| compound | symmetry | system | method | result | experiment |
|---|---|---|---|---|---|
| Ti4ZrN4 | I4/m | -4.5% biaxial strain in the (001) plane, other dimensions held | DFT (PBEsol) | N(E) within ~0.2 eV of EF 0.461 states/eV per atom; E(ε) − E(0) 94.47 meV atom⁻¹; average of the two in-plane principal stresses (tension taken as positive) -34.76 GPa | - |
| ScPt2Cu | I4/mmm | - | r2SCAN meta-GGA | N(E) within ~0.2 eV of EF 0.324 states/eV per atom; Fermi-surface average of vF 6.606 10⁵ m/s | - |
| tin dibromide | C2/m | -1.5% uniaxial strain along [100] | mBEEF | theoretical direct gap Eg,dir 2.533 eV | unstrained SnBr2 (Pnma): band gap = 3.4 eV (powder, 300 K, diffuse reflectance) |
| half-Heusler TiPdSn | F-43m | - | r2SCAN meta-GGA | Poisson's ratio (Voigt–Reuss–Hill average) 0.322; polycrystalline P-wave velocity 5.127 km/s; polycrystalline transverse sound velocity 2.629 km/s; Debye temperature ΘD from the average sound velocity 325.0 K | - |